DFT results

Within PBE, Cu2MnTiTe4 (space group I-42m, no. 121) (at 4 GPa) is found to have a largest spin moment on one atom of 3.901 μB.
PtNi3HfSi (space group P3m1, no. 156) was studied in SevenNet-l3i5 (machine-learned potential) (remark: without LO-TO splitting), where its highest zone-center phonon equals 392 cm⁻¹.
In the lab, WSSe (alloy, P63/mmc) shows an optical gap of 1.77 eV (1 layer, micro-photoluminescence peak). Within PBE, WSSe (space group P3m1, no. 156) is found to have a calculated smallest direct gap of 0.973 eV.
Within PBE+U, K2Fe2As2O9 (space group P-1, no. 2) is found to have a formation energy of -1.86 eV per atom.
ordered Mg0.5Zn0.5Se (space group R3m, no. 160) (at 4.5 GPa) was studied in PBEsol+D3(BJ), where its volume equals 22.0 Å³ per atom.
GaAl2N3 (space group P3m1, no. 156) (+1% biaxial strain in the (0001) plane) was studied in PBE, where its energy relative to the unstrained cell equals 2.976 meV/atom and its mean in-plane stress, positive in tension equals 4.393 GPa.
Within PBEsol, WRuIrCo (space group Pmmm, no. 47) (+1.5% uniaxial strain along [100]) (remark: without LO-TO splitting) is found to have a highest zone-center phonon of 220 cm⁻¹.
Within AM05, W2Mo (space group P-3m1, no. 164) (-1.5% biaxial strain in the (0001) plane) is found to have a density of states within about 0.2 eV of the Fermi level of 0.483 states/eV per atom and a mean Fermi velocity of 8.171 10⁵ m/s.